DFT results

PbSe (#63) (at 2 GPa) was studied in HSE06@PBE (remark: doubtful: the k-points may have missed a band edge, or a crossing of bands), where its theoretical E<sub>g</sub> equals 1.06 eV. Measurements on PbSe (halite, Fm-3m) at ambient pressure find a band gap of 0.27 eV.
Within GFN1-xTB (tight binding), Mo<sub>3</sub>TaS<sub>6</sub>Se<sub>2</sub> (#156) (-4.5% equibiaxial strain in (0001)) (remark: doubtful: it relaxed to a cell whose proportions differ from the given one's by over 8%) is found to have a theoretical E<sub>g</sub> of 0.00 eV.
Zn2Sn3O8 (C2/m) (at 4.5 GPa) was studied in PBE0@PBE, where its theoretical E<sub>g</sub> equals 4.13 eV.
wurtzite GaP was studied in TPSS, where its theoretical E<sub>g</sub> equals 1.43 eV. As measured, GaP (P63mc) has a band gap of 2.19 eV (nanostructure, film, 10 K, photoluminescence excitation).